PaOF3 (C2/c); DFT-r2SCAN; formation enthalpy: -3.96 eV per atom
zinc hexafluorosilicate (R-3); DFT-r2SCAN; calculated VBM–CBM gap: 6.86 eV
TlYF6 (Amm2); DFT-r2SCAN; net magnetization: 0.00 μB/atom
KMg2Zn2As3 (potassium magnesium zinc arsenide) (R-3m); DFT-HSE06; calculated VBM–CBM gap: 1.48 eV
full-Heusler SnNi2Tm; DFT-PBE; bulk modulus B_0: 116 GPa
Ca2In2Te3 (calcium indium telluride) (R-3m); DFT-r2SCAN; volume: 32.6 Å³ per atom
ruthenium monophosphide (P213), treated as non-magnetic; DFT-r2SCAN; volume: 13.0 Å³ per atom
InVO4 (Cmcm); PET-OMAD; temperature derivative of pressure at constant volume and 300 K from a machine-learned interatomic potential: 1.13 MPa/K
U4Pd7Ga6 intermetallic (Im-3m); DFT-PBE; maximum local magnetic moment: 2.23 μ_B; magnetic polarization J: 0.00 T; absolute spin polarisation at the Fermi level: 0.0 %; energy of the lowest non-ferromagnetic order relative to the ferromagnetic state: -9 meV per magnetic atom
Ni7Pt2Al7 intermetallic (R-3m); DFT-PBE; shear modulus of elasticity: 43.6 GPa; elastic modulus (E): 120 GPa
MgSnF4 (magnesium tin fluoride) (C2); r2SCAN+rVV10; volume: 13.7 Å³ per atom
Ba2CuNbO6 (Fm-3m); DFT-r2SCAN; formation enthalpy: -2.54 eV per atom
Ra2NiFeO6 (radium nickel iron oxide) (R-3m); DFT-r2SCAN (remark: the magnetic order is undecided); maximum local magnetic moment: 2.32 μ_B; magnetic polarization J: 0.35 T; energy of the lowest non-ferromagnetic order relative to the ferromagnetic state: 0.0 meV per magnetic atom
RbSc(CO3)2 (R-3m); r2SCAN+rVV10; calculated density: 3.20 g/cm³; atomization energy per atom: 6.06 eV per atom
NaTl-type InLi; DFT-PBE; calculated density: 4.92 g/cm³; decomposition energy (negative if stable): 22 meV/atom; atomization energy per atom: 2.23 eV per atom; N(E_F): 0.22 per eV per atom [experiment: density 5.158 g/cm³ (single crystal, 293 K)]
K2V3O8 (potassium vanadium oxide) (P1); DFT-r2SCAN (remark: the magnetic order is undecided); maximum local magnetic moment: 0.63 μ_B; magnetic polarization J: 0.06 T; energy of the lowest non-ferromagnetic order relative to the ferromagnetic state: 0.0 meV per magnetic atom [experiment: K2V3O8 (P4bm): ordered moment 0.72 μB (single crystal, for V, 1.6 K, single-crystal neutron diffraction)]